At the MACE-MPA-0 (machine-learned potential) level, V7InN2 in P4/mmm, tetragonal shows a C44 of 44.98 GPa, an isotropic Poisson ratio (VRH) of 0.381, a longitudinal sound speed in the polycrystalline material of 6.413 km/s, a transverse elastic wave velocity in the polycrystal of 2.813 km/s and a Debye temperature (elastic) of 405.0 K. At the PET-OMAD-S (machine-learned potential) level, ReB2 in P6_3/mmc, hexagonal shows a C44 of 75.75 GPa, an isotropic Poisson ratio (VRH) of 0.316, a longitudinal sound speed in the polycrystalline material of 6.207 km/s, a transverse elastic wave velocity in the polycrystal of 3.220 km/s and a Debye temperature (elastic) of 518.8 K. In experiments on ReB2 (hexagonal ReB2 type, P63/mmc), the Poisson's ratio is 0.21 (295 K, resonant ultrasound spectroscopy) and the Debye temperature is 731 K (295 K, from elastic constants, resonant ultrasound spectroscopy). At the PET-OMat-S (machine-learned potential) level, Ta2NbGa2 in P4/mbm, tetragonal shows a C44 of 129.3 GPa, an isotropic Poisson ratio (VRH) of 0.258, a longitudinal sound speed in the polycrystalline material of 5.174 km/s, a transverse elastic wave velocity in the polycrystal of 2.955 km/s and a Debye temperature (elastic) of 381.3 K. According to SevenNet-0 (machine-learned potential), Ta4V2FeCo in P4/mmm, tetragonal has a C44 of 45.06 GPa, an isotropic Poisson ratio (VRH) of 0.404, a longitudinal sound speed in the polycrystalline material of 4.844 km/s, a transverse elastic wave velocity in the polycrystal of 1.946 km/s and a Debye temperature (elastic) of 266.3 K. At the EAM (force field) level, Mo4Co3Pt3 in P3m1, trigonal shows a C44 of 35.33 GPa, an isotropic Poisson ratio (VRH) of 0.393, a longitudinal sound speed in the polycrystalline material of 4.164 km/s, a transverse elastic wave velocity in the polycrystal of 1.751 km/s and a Debye temperature (elastic) of 243.1 K. According to r2SCAN, SrAuBi in P6_3/mmc, hexagonal has a C44 of 18.99 GPa, an isotropic Poisson ratio (VRH) of 0.279, a longitudinal sound speed in the polycrystalline material of 2.967 km/s, a transverse elastic wave velocity in the polycrystal of 1.643 km/s and a Debye temperature (elastic) of 175.3 K. According to MACE-MPA-0 (machine-learned potential), BaAu2Si in P6_3/mmc, hexagonal has a C44 of 14.69 GPa, an isotropic Poisson ratio (VRH) of 0.354, a longitudinal sound speed in the polycrystalline material of 2.816 km/s, a transverse elastic wave velocity in the polycrystal of 1.337 km/s and a Debye temperature (elastic) of 152.4 K. At the MACE-MPA-0 (machine-learned potential) level, Co5Cu2Al7 in P4/mmm, tetragonal shows a C44 of 115.5 GPa, an isotropic Poisson ratio (VRH) of 0.284, a longitudinal sound speed in the polycrystalline material of 6.848 km/s, a transverse elastic wave velocity in the polycrystal of 3.759 km/s and a Debye temperature (elastic) of 545.5 K.